Calculated properties

BeB2C2 in Cc, No. 9; r2SCAN meta-GGA; cell volume per atom 7.9 Å3/atom
Cd3PrO5 in P-6m2, No. 187; r2SCAN meta-GGA; cell volume per atom 16.1 Å3/atom
BiCuO3 in R3c; r2SCAN meta-GGA; cell volume per atom 11.7 Å3/atom
V4Cu11O16 in P-4m2, No. 115; r2SCAN meta-GGA; cell volume per atom 11.6 Å3/atom
HfZnO3 in Imma, No. 74; r2SCAN meta-GGA; cell volume per atom 12.4 Å3/atom
Be4SnS4 in Imm2; r2SCAN+rVV10; cell volume per atom 16.1 Å3/atom
Mo2MgN4 in R-3m, No. 166; r2SCAN meta-GGA; cell volume per atom 9.6 Å3/atom
Bi2NaSbO6 in Pbcn, No. 60, no spin; r2SCAN+rVV10; cell volume per atom 15.0 Å3/atom
HgAg5Ti in P4mm, No. 99, no spin; r2SCAN meta-GGA; cell volume per atom 17.6 Å3/atom
orthorhombic GeS2; r2SCAN+rVV10; cell volume per atom 25.3 Å3/atom; vs expt.: volume 24.82 Å³/atom (diffraction)
Al2InGeO6 in R-3, No. 148; r2SCAN+U; cell volume per atom 11.6 Å3/atom
TiPb3O4 in Pnma, No. 62; r2SCAN+U+rVV10; cell volume per atom 17.1 Å3/atom
MnCoPb2Cs4F12 in C2, No. 5; r2SCAN meta-GGA; cell volume per atom 18.9 Å3/atom
VCu4O4 in C2/c, No. 15; r2SCAN+U; cell volume per atom 11.4 Å3/atom
Li2Sc3Cr3O18C4 in P-1, No. 2; HSE06 hybrid DFT; cell volume per atom 10.4 Å3/atom
WNi2O5 in Cc, No. 9; r2SCAN+U; cell volume per atom 10.8 Å3/atom